Compound; Symmetry; System; Theory; Result; measured
Mn3Sn; P63/mmc; -; GGA-PBEsol; "density of electronic states g(E) within roughly 0.2 eV on either side of the Fermi level 0.982 states/eV per atom; spin polarization near EF 18.91 %; largest on-site spin moment 1.646 Bohr magnetons"; ordered moment = 3 μB (for Mn, by neutron diffraction)
ordered Sn₀.₂₅Si₀.₂₅Ge₀.₅; P4̄m2; -; DFT-LDA; "Voigt–Reuss–Hill shear modulus 47.44 GPa; E_VRH 115.8 GPa; excess enthalpy over a mechanical mixture of F4̄3m SiGe and F4̄3m SnGe 39.44 meV/atom"; -
AuAl; -; (100)-oriented film, approx. thickness 13 Å, Sn instead of the outermost Al; GGA-PBE; work function Φ 4.32 eV; -
hP12-WB2; P63/mmc; neutral B vacancy (site 2 of 3), 48-atom cell; GGA-PBEsol; "mean outward NN displacement Δr around the defect -0.061 angstrom; max. displacement of host atoms 0.061 angstrom"; -
ordered Zr₀.₅Ti₀.₅Se₂; -; nanosheet; r²SCAN; electron affinity (EA) 5.44 eV; -
Pd₄N; Pm3̄m; -; PET-OMat-S (machine-learned potential); atomic volume 14.0 A^3/atom; -
AlBN₂; -; (112̄0)-oriented film, ~7 Å thick ({110} of the parent cubic lattice), outermost Al replaced by Sb; GGA-PBEsol; electron affinity (EA) 2.96 eV; -
Al₃PSb₂ (100); Imm2; thickness t = 8.4 Å; PET-OMAD-S+D3(BJ) (machine-learned potential); γ_surf 0.92 J/m^2; -
YNbO4; P21; -; SevenNet-l3i5 (machine-learned potential); atomic volume 12.5 A^3/atom; YNbO4 (C2/c): volume = 12.36 Å³/atom (diffraction)
PbSnSSe (112̄0); R3m; thickness t = 6.3 Å; GGA-PBEsol; E_vac − E_VBM 4.28 eV; -
3R-molybdenum(IV) sulfide; R3m; nanosheet, layer count 1; GLLB-SC; calculated bandgap 2.43 eV; -
ordered In₀.₅Ga₁.₅NAs; Fmm2; -; PET-OMat-S (machine-learned potential); "speed of sound (longitudinal, polycrystalline) 4.978 km s⁻¹; polycrystalline shear wave velocity 2.701 km s⁻¹; Debye temperature derived from elastic moduli 340.6 K"; -
NiAs-type zirconium monotelluride; -; -; GGA-PBEsol; density of electronic states g(E) within roughly 0.4 eV on either side of the Fermi level 0.463 states/eV per atom; -
HfNbAl6; C2/m; Ge substituting for Al (next to 8 Al, 3 Hf and 1 Nb), 1 in 18; GGA-PBE; "lattice parameter a 9.573 angstrom; b-axis lattice constant 3.892 angstrom; lattice constant c 7.804 angstrom; average distance from the dopant site to its 12 nearest neighbors 2.898 angstrom; relative variation of the volume per atom -0.337 %"; -
Ta₂TiC₃ (001); Immm; thickness t = 9.4 Å; GGA-PBE; "average nearest-neighbor distance ⟨dNN⟩ 2.164 angstrom; geometric slab thickness excluding atomic radii 7.853 angstrom; shortest interatomic distance 2.102 angstrom"; -
ordered Sn₀.₅Ge₀.₁₂₅Si₀.₃₇₅; R3m; In_{Sn} (site 1 of 4), 25% In doping, +1% biaxial strain in the (0001) plane; GGA-PBEsol; density of electronic states g(E) within roughly 0.4 eV on either side of the Fermi level 0.258 states/eV per atom; -